Simulation summary

* C11b PdTi2: PET-MAD-S 1.6 (machine-learned potential) (remark: without LO-TO splitting) top zone-centre optical mode 313 cm^-1
* C4MoVW2 (R3m, rhombohedral): SevenNet-l3i5 (machine-learned potential) (remark: without LO-TO splitting) top zone-centre optical mode 717 cm^-1
* TiNiCuSi2 (I-4m2): HISS (remark: without LO-TO splitting) top zone-centre optical mode 588 cm^-1
* CsNaO3Sn2 (C2, monoclinic): DFT (PBEsol) (remark: without LO-TO splitting) top zone-centre optical mode 643 cm^-1
* FeLa2MnO6 (R-3, rhombohedral): SevenNet-l3i5 (machine-learned potential) (remark: without LO-TO splitting) top zone-centre optical mode 572 cm^-1
* CuAgCoBr4 (I-4): CHGNet 0.3.0 (machine-learned potential) (remark: without LO-TO splitting) top zone-centre optical mode 155 cm^-1
* AlIr2Mn (Fm-3m, cubic), on the lattice of MnCo2Al: PET-OMat-S (machine-learned potential) (remark: without LO-TO splitting) top zone-centre optical mode 436 cm^-1
* CuPtW (P4/nmm, tetragonal), -1% biaxial strain in the (110) plane: r2SCAN meta-GGA (remark: without LO-TO splitting) top zone-centre optical mode 239 cm^-1
* GdVO4 (P4/nbm), -1% uniaxial strain along [110]: DFT (PBEsol) (remark: without LO-TO splitting) top zone-centre optical mode 800 cm^-1; vs measured: unstrained GdVO4 (I41/a): highest zone-centre phonon = 830 cm⁻¹ (Raman)
* MnRh (Pm-3m): CHGNet 0.3.0 (machine-learned potential) (remark: without LO-TO splitting) top zone-centre optical mode 128 cm^-1
* Zr2Se3Te (P3m1): r²SCAN+D3(BJ) (remark: without LO-TO splitting) top zone-centre optical mode 256 cm^-1
* Ca3MgO (Pm-3m): DFT (PBEsol) (remark: without LO-TO splitting) top zone-centre optical mode 254 cm^-1